Computed values

## BaSrF4 (R-3m)
PET-MAD-S 1.6 (machine-learned potential) results
shear modulus (VRH average): 30.80 GPa
polycrystalline Young's modulus (Hill): 79.99 GPa
C11: 104.9 GPa
C12: 46.99 GPa
C13: 45.17 GPa
C33: 111.0 GPa

## Al$_2$AsSb (P$\bar{4}$m2)
DFT (PBEsol) results
shear modulus (VRH average): 33.18 GPa
polycrystalline Young's modulus (Hill): 84.39 GPa
C11: 112.5 GPa
C12: 26.23 GPa
C13: 46.40 GPa

## MgCdZnO3 (P3m1)
DFT (r2SCAN) results
shear modulus (VRH average): 27.86 GPa
polycrystalline Young's modulus (Hill): 77.66 GPa
C11: 162.0 GPa
C12: 95.31 GPa
C13: 99.57 GPa

## Na$_3$CuBr$_4$ (P$\bar{4}$3m)
MACE-MPA-0 (machine-learned potential) results
shear modulus (VRH average): 2.14 GPa
polycrystalline Young's modulus (Hill): 6.17 GPa
C11: 18.69 GPa
C12: 16.51 GPa
C44: 3.35 GPa

## Ba$_2$PbSnO$_6$ (P4/mmm)
MACE-MPA-0 (machine-learned potential) results
shear modulus (VRH average): 66.91 GPa
polycrystalline Young's modulus (Hill): 168.6 GPa

## GaVO$_4$ (Cmmm)
PET-MAD-S 1.6 (machine-learned potential) results
shear modulus (VRH average): 110.3 GPa
polycrystalline Young's modulus (Hill): 280.6 GPa

## Sc$_4$VN$_5$ (R$\bar{3}$m)
MACE-MPA-0 (machine-learned potential) results
shear modulus (VRH average): 150.7 GPa
polycrystalline Young's modulus (Hill): 365.9 GPa
C11: 420.0 GPa
C12: 113.6 GPa
C13: 103.6 GPa
C33: 435.8 GPa

## Ir$_2$TlPb$_2$ (P$\bar{3}$m1)
PET-OMat-S (machine-learned potential) results
shear modulus (VRH average): 19.83 GPa
polycrystalline Young's modulus (Hill): 55.64 GPa
C11: 120.3 GPa
C12: 86.75 GPa
C13: 86.32 GPa
C33: 104.2 GPa

## Si-XII
vdW-DF-C09 results
shear modulus (VRH average): 63.22 GPa
polycrystalline Young's modulus (Hill): 150.9 GPa
energy difference ΔE with respect to the Cmcm phase: -8.31 meV/atom
Voigt-Reuss-Hill Poisson ratio ν$_{VRH}$: 0.193
Vickers hardness predicted by an empirical model: 9.546 GPa
polycrystalline longitudinal sound velocity: 8.075 km/s
experimental value: Si (Fd-3m): shear modulus 65 GPa (single crystal, approximate), Poisson's ratio 0.279, Vickers hardness 12 GPa, longitudinal speed of sound 9101 m/s; Si (phase not stated): Young's modulus 160 GPa (membrane material)

## Cs$_2$AuInI$_6$ (P4/mmm)
MACE-MPA-0 (machine-learned potential) results
shear modulus (VRH average): 7.67 GPa
polycrystalline Young's modulus (Hill): 20.15 GPa
C11: 39.17 GPa
C12: 13.73 GPa
C13: 11.92 GPa
C33: 19.36 GPa

## RbH (Fm$\bar{3}$m), on the lattice of CsH
DFT (PBE) results
shear modulus (VRH average): 5.74 GPa
polycrystalline Young's modulus (Hill): 12.73 GPa
C11: 10.00 GPa
C12: 3.15 GPa
C44: 8.11 GPa

## wurtzite GaAs (P63mc)
GFN1-xTB (tight binding) results
shear modulus (VRH average): 29.24 GPa
polycrystalline Young's modulus (Hill): 74.43 GPa
C11: 97.29 GPa
C12: 36.99 GPa
C13: 26.51 GPa
C33: 117.2 GPa
experimental value: GaAs (F-43m): Young's modulus 119 GPa (single crystal); GaAs (phase not stated): shear modulus 46.6 GPa (isotropic average)

## NbTi$_4$N$_5$ (R$\bar{3}$m)
PET-OMAD-S (machine-learned potential) results
shear modulus (VRH average): 155.7 GPa
polycrystalline Young's modulus (Hill): 393.9 GPa
C11: 475.3 GPa
C12: 155.9 GPa
C13: 206.3 GPa
C33: 428.6 GPa

## Co$_3$IrSi$_4$ (R3)
SevenNet-l3i5 (machine-learned potential) results
shear modulus (VRH average): 67.08 GPa
polycrystalline Young's modulus (Hill): 182.8 GPa
C11: 318.7 GPa
C12: 170.9 GPa
C13: 171.0 GPa
C33: 326.4 GPa

## Sn2Si3C5 (P3m1)
PET-OMat-S (machine-learned potential) results
shear modulus (VRH average): 124.5 GPa
polycrystalline Young's modulus (Hill): 297.6 GPa
C11: 337.9 GPa
C12: 76.86 GPa
C13: 57.82 GPa
C33: 408.1 GPa

## Ni$_3$PdGeSi$_3$ (Pm)
PET-OMat-S (machine-learned potential) results
shear modulus (VRH average): 57.23 GPa
polycrystalline Young's modulus (Hill): 152.0 GPa